According to DFT (PBE), Ba2Mn2As2O in P6_3/mmc, hexagonal (remark: not the ground state) has a density of states within about 0.4 eV of the Fermi energy of 0.374 states/eV per atom, a spin polarization near the Fermi level of -19.84 % and a largest local magnetic moment (spin contribution) of 4.086 μ_B.

At the MACE-MPA-0 (machine-learned potential) level, Zn2TiGeO6 in R3, rhombohedral shows a formation energy per atom of -2.07 eV per atom.

At the SevenNet-l3i5 (machine-learned potential) level, Ga2NP in P3m1, trigonal (+3% (0001) biaxial strain) shows an E_strain of 15.19 meV atom⁻¹ and an average in-plane normal stress (+ tensile, − compressive) of 5.013 GPa.

At the DFT (PBE) level, Sn2GeTe3 in P-3m1, trigonal (uniaxial [1-100] strain of +2.4%) shows an average lateral strain of -0.623 %.

According to LAK, fcc Ni has a magnetic moment of 0.79 Bohr magnetons per atom. In experiments on it, the saturation moment per atom is 0.6 μB (bulk).

At the DFT (PBE) level, Mo4SSe7 in P3m1, trigonal (+1% (0001) biaxial strain) (remark: doubtful) shows a me* of 0.71 m_e.

According to DFT (PBE), the titanium oxide TiO2 in I4_1/amd, tetragonal (in the HfO2 lattice) has a me* of 0.79 m_e. Experiment gives unstrained TiO2 (anatase, I41/amd) an electron mass of 1 m_e (smallest effective mass, slightly oxygen-deficient).

At the DFT (PBEsol) level, the Be-V compound Be12V in I4/mmm, tetragonal shows a formation energy per atom of -0.10 eV per atom.

At the DFT (PBE) level, La3CoNi2 in Pnma shows a cell volume per atom of 22.5 Å^3/atom.

According to r2SCAN+rVV10, paraguanajuatite (Bi2Se3) (+1% (0001) biaxial strain) has a calculated direct gap Eg,dir of 0.331 eV. In experiments on unstrained Bi2Se3 (trigonal layered, R-3m), the band gap is 0.2 eV (optical measurement).

At the DFT (PBEsol) level, the potassium yttrium chromium oxide KYCrO3 in Imm2, orthorhombic (remark: not the ground state) shows a formation energy per atom of -2.16 eV per atom.

At the LDA (VWN) level, ZrWMo in Imma shows a density of states within about 0.2 eV of the Fermi energy of 0.509 states/eV per atom.

At the DFT (PBEsol) level, a sheet of TiSSe (-1.2% biaxial strain in its plane) shows a density of states within about 0.2 eV of the Fermi energy of 0.266 states/eV per atom.

According to MACE-MPA-0 (machine-learned potential), the cadmium mercury zinc sulfide CdHgZn2S4 in Cm, monoclinic has a Hill shear modulus of 21.14 GPa, an E_VRH of 56.44 GPa, a Voigt-Reuss-Hill Poisson ratio ν_VRH of 0.335, a longitudinal wave speed cL in a polycrystal of 4.087 km/s, a transverse elastic wave velocity in the polycrystal of 2.035 km/s and a Debye temperature (elastic) of 238.2 K.

According to HSE06@PBE, the aluminum gallium oxide AlGaO3 in R3c, rhombohedral has a calculated bandgap of 6.07 eV. When AlGaO3 (alloy, R-3c) is measured, the band gap is 6.45 eV (film, XPS energy-loss onset).

According to DFT-LDA, the Au-Ag-In-Sn compound Au3Ag2In2Sn2 in Imm2, orthorhombic has a density of states within about 0.2 eV of the Fermi energy of 0.362 states/eV per atom.

At the DFT (r2SCAN) level, AuTe2I in Pmma, orthorhombic shows a distance from gold to the furthest atom in its first coordination sphere of 2.713 Å.

At the GFN1-xTB (tight binding) level, Ge7Si in P3m1, trigonal shows a calculated bandgap of 0.00 eV.

According to DFT (PBEsol), NaMoSO in R3m, rhombohedral (+1% (0001) biaxial strain) has a cell volume per atom of 13.5 Å^3/atom.

At the PET-OMAD-S+D3(BJ) (machine-learned potential) level, Mg2Zn3SeTe4 in R3m shows a lowest zone-center optical phonon frequency (negative if imaginary) of 23.66 cm⁻¹.

At the PET-OMat-S (machine-learned potential) level, the Ir-Co compound IrCo7 in Fmmm, orthorhombic shows a formation energy per atom of 0.03 eV per atom.

According to LAK, In5AlN4P2 in Cm (remark: doubtful: it includes the strain energy of another functional's geometry) has a formation energy per atom of -0.29 eV per atom.

At the DFT (PBEsol) level, ZrGa2 in Fddd shows a formation energy per atom of -0.36 eV per atom.

At the DFT (PBE) level, SnGeN2 in R-3m, rhombohedral shows a volumetric mass density of 7.161 g cm⁻³, an average nearest-neighbor distance of 2.231 Å, a length of lattice vector a of 3.116 Å, a lattice parameter c of 18.14 Å and a mean bond length between the Sn site and its 6 nearest neighbours of 2.668 Å.